Simulation summary

Crystal, Symmetry, System, Functional, Remark, Result, experiment
La2RuAlO6 (lanthanum ruthenium aluminum oxide), #123, at 4 gigapascals, LDA, -, change in volume -1.681 %, -
WC-type TaAs, -, +1.5% biaxial strain parallel to (0001), optB88-vdW, -, "density of states within about 0.2 eV of the Fermi level 0.168 states/eV per atom; mean Fermi velocity 3.694 10⁵ m/s; energy relative to the unstrained cell 5.768 meV/atom; mean in-plane stress, positive in tension 3.346 GPa", -
Sc2InN3 (scandium indium nitride), #164, -2.4% biaxial strain parallel to (0001), HSE03, -, calculated smallest direct gap 2.962 eV, -
GeC, #187, -, PET-OMat-S (machine-learned potential), -, formation energy 1.57 eV per atom, -
As4P3Cl3, #7, +1.5% biaxial strain parallel to (001), PBE+D3(BJ), -, calculated band gap 0.69 eV, -
HfWN2 (hafnium tungsten nitride), #187, -, GGA-PBE, -, formation energy -0.87 eV per atom, -
WSSe, #6, -2.4% biaxial strain parallel to (001), PBE+D3(BJ), -, volume 17.9 Å³ per atom, -
Nb2O5, Pmmn, -, LDA, -, hole mass (harmonic mean over directions) 2.144 m_e, -
InAl3N4 (indium aluminum nitride), #6, -, PBE+D3, -, calculated band gap 1.99 eV, -
La2BiF2Cl, #99, -, GGA-PBE, doubtful: the cell is unstable against strain in DFT, elastic constant C11 85.18 GPa; elastic constant C12 24.65 GPa; elastic constant C13 46.90 GPa; elastic constant C33 73.93 GPa; elastic constant C44 -30.32 GPa, -
CeO2 (cerium oxide), #136, -, LDA, -, formation energy -3.62 eV per atom, "CeO2 (Fm-3m): formation enthalpy = -1090 kJ/mol (powder, calorimetry)"
WTiCN, #164, -, GGA-PBEsol, -, density of states at the Fermi level 0.709 states/eV per atom, -
W3MoO12 (tungsten molybdenum oxide), #123, +1% biaxial strain parallel to (110), PET-OMat-S (machine-learned potential), -, "energy relative to the unstrained cell 3.839 meV/atom; mean in-plane stress, positive in tension 3.958 GPa", -
Mn3Co3Pt2 intermetallic, #99, -, PET-OMat-S (machine-learned potential), not the ground state, shear modulus (Hill average) 70.89 GPa; Young's modulus (Hill average) 183.5 GPa; elastic constant C11 205.7 GPa; elastic constant C12 117.1 GPa; elastic constant C13 119.6 GPa; elastic constant C33 213.7 GPa, -
Hf2P2S, P-3m1, -, GGA-PBE, -, shear modulus (Hill average) 27.96 GPa; Young's modulus (Hill average) 72.84 GPa; elastic constant C11 77.59 GPa; elastic constant C12 42.07 GPa; elastic constant C13 47.07 GPa; elastic constant C33 154.4 GPa, -
cubic PbTiO3, #221, -, GGA-PBEsol, without LO-TO splitting, highest zone-center phonon frequency 487 cm⁻¹, "PbTiO3 (tetragonal perovskite, P4mm): highest zone-centre phonon = 626.8 cm⁻¹ (ceramic, 300 K, unpolarised Raman)"
MnCu3, Pm-3m, -, MACE-MPA-0 (machine-learned potential), not the ground state, formation energy 0.09 eV per atom, -
ZrTi3O8 (zirconium titanium oxide), #115, -1.2% biaxial strain parallel to (001), GFN1-xTB (tight binding), -, "energy relative to the unstrained cell 1.642 meV/atom; mean in-plane stress, positive in tension -2.014 GPa", -
InGaAl2O6 (indium gallium aluminum oxide), #146, -, WC, -, volume 10.0 Å³ per atom, -
TaWN2 (tantalum tungsten nitride), #25, -, MACE-MPA-0 (machine-learned potential), -, formation energy -0.65 eV per atom, -
In2SbBi, P4mm, -, LDA, -, lowest optical phonon at the zone centre (negative if imaginary) 43.64 cm⁻¹, -
Hf3W3Zr2C4 (hafnium tungsten zirconium carbide), #156, -, GGA-PBEsol, -, density of states within about 0.4 eV of the Fermi level 0.655 states/eV per atom, -
Ti2CGe MAX phase, #194, "-2.25% [0001] uniaxial strain, lateral dimensions fixed", GGA-PBEsol, -, "energy relative to the unstrained cell 7.861 meV/atom; uniaxial stress, positive in tension -7.603 GPa", -
BaCaSn2O6 (barium calcium tin oxide), #123, -0.8% biaxial strain parallel to (001), rigid-ion Morse (force field), -, "energy relative to the unstrained cell 1.775 meV/atom; mean in-plane stress, positive in tension -2.697 GPa", -
MoNbSe4 (molybdenum niobium selenide), #187, at 6 gigapascals, GFN1-xTB (tight binding), -, volume 17.2 Å³ per atom, -
WMoN2, Pmm2, -, GGA-PBEsol, without LO-TO splitting, highest zone-center phonon frequency 583 cm⁻¹, -
MoReS2Se2, Cm, +1.6% biaxial strain in the (100) plane, GGA-PBE, -, density of states within about 0.2 eV of the Fermi level 0.468 states/eV per atom, -
Ni2NBr, #115, -, LDA, without LO-TO splitting, highest zone-center phonon frequency 620 cm⁻¹, -
Cu2ZnTiS4 (copper zinc titanium sulfide), #31, -, GGA-PBEsol, without LO-TO splitting, highest zone-center phonon frequency 429 cm⁻¹, -
HfZrSi4 (hafnium zirconium silicide), #51, -0.5% biaxial strain parallel to (010), PET-OMAD-S (machine-learned potential), -, "energy relative to the unstrained cell 0.572 meV/atom; mean in-plane stress, positive in tension -1.127 GPa", -
Mn2SSe, P-6m2, -2% uniaxial strain along [1-100], GGA-PBEsol, -, lattice constant a 3.461 Å; lattice constant c 5.954 Å; density 5.880 g/cm³; mean distance to the nearest neighbour 2.458 Å; shortest distance from Se to its first shell of neighbours 2.553 Å; longest distance from Se to its first shell of neighbours 2.568 Å, -
beta-quartz SiO2, -, +3% biaxial strain parallel to (10-10), BKS (force field), -, volume 14.1 Å³ per atom, unstrained SiO2 (P6222): volume = 13.23 Å³/atom (diffraction)